Computed values

AgCuZn2Au2Si2Te8 [P1] by r2SCAN → elastic shear modulus 21 GPa, Young's modulus 57 GPa
MgSb2Se2S2 [C2/m] by r2SCAN → elastic shear modulus 11 GPa, Young's modulus 28 GPa
Na2CdBr4 [Pbam] by r2SCAN+rVV10 → elastic shear modulus 11 GPa, Young's modulus 28 GPa
ZnNi3F8 [R-3] by r2SCAN+U → elastic shear modulus 58 GPa, Young's modulus 153 GPa
Ag3Ru5Te10 [P21/c] by r2SCAN+rVV10 → elastic shear modulus 34 GPa, Young's modulus 92 GPa
NaMoO2 [P6_3/mmc] by r2SCAN+U → elastic shear modulus 48 GPa, Young's modulus 125 GPa
rock-salt PbSe [Fm-3m] by r2SCAN+rVV10 → elastic shear modulus 31 GPa, Young's modulus 77 GPa; vs experimental value: shear modulus = 26.2 GPa (isotropic average of measured elastic constants), Young's modulus = 65.2 GPa (300 K, from measured sound speeds, ultrasonic pulse-echo)
LaCoGe [P-62m] by r2SCAN → elastic shear modulus 28 GPa, Young's modulus 75 GPa
Mg2Sb3(BF4)4F9 [P3] by r2SCAN+rVV10 → elastic shear modulus 12 GPa, Young's modulus 31 GPa
PrNiSbO6 [P312] by r2SCAN → elastic shear modulus 68 GPa, Young's modulus 178 GPa
CsInSb4 [C2] by r2SCAN → elastic shear modulus 9 GPa, Young's modulus 23 GPa
CuBe2BS4 [P-42m] by r2SCAN → elastic shear modulus 67 GPa, Young's modulus 168 GPa